Computed values

compound  symmetry  case  method  mean atomic volume [Å³ per atom]  experimental value
Cs2Zr10Se15  P321  -  r2SCAN  26.2  -
NiPdP4  P21/c  -  r²SCAN+rVV10  14.5  -
GaAl2GeSiAs3  R3m  -  r2SCAN  22.5  -
Ru₂B  #164  -  r2SCAN  11.5  -
InAlB₂O₆  #5  -  r2SCAN  9.5  -
Mn₄TaHf  #187  -  r2SCAN  15.0  -
Ni₂Y₃Si₂I  #194  -  r2SCAN  21.4  -
PdBa₂Se₃  #71  -  HSE06  30.4  -
Ni3Pd  Pmma  -  r2SCAN  11.7  -
AuTa₃C₂  #194  -  PBEsol  13.4  -
W₃Ge  #129  no spin  r2SCAN  15.5  -
Zn2SiO4-V  Imma  -  r2SCAN  9.9  volume = 9.90 Å³/atom (diffraction)
ZnMgO₂  #26  -  r²SCAN+rVV10  11.7  -
RhMgSb  #216  -  r²SCAN+rVV10  19.7  -
MgSe (magnesium selenide)  #136  -  r2SCAN  27.3  -
TiLi₂GeO₅  #129  -  r²SCAN+rVV10  10.6  -
NaMo2O5  P-1  -  r2SCAN  11.9  -
rock-salt barium sulfide  #225  -  HSE06  32.9  volume = 32.58 Å³/atom (diffraction)
Cd₂HgTeSe₂  #36  -  r²SCAN+rVV10  30.5  -
BAs (boron arsenide)  #136  -  r2SCAN  14.4  BAs (F-43m): volume = 13.63 Å³/atom (diffraction)
Al₅GaZn₄Se₁₂  #1  -  r2SCAN  25.0  -
CuNiCo₃Fe₂Te  #166  -  r2SCAN  14.1  -
HgMg₃₁Se₃₁  #99  -  r²SCAN+rVV10  20.5  -
Sr₃AsCl₃  #221  -  r²SCAN+rVV10  31.7  -
Ti₁₀C₉N  #83  -  r2SCAN  10.1  -
InMoNb₂  #129  -  r2SCAN  18.8  -
LiY2Sc3Si2Te  I4/mmm  -  r2SCAN  23.1  -
MoCrGaO₆  #102  -  r²SCAN+U  10.3  -
Bi₂W₁₃Nb₂Rb  #129  -  r²SCAN+rVV10  20.7  -
LaYB₂O₆  #31  -  r2SCAN  11.6  -
LuScO₃ (lutetium scandate)  #73  -  r2SCAN  12.9  -
SrCaS₂O₈  #38  -  r²SCAN+rVV10  13.4  -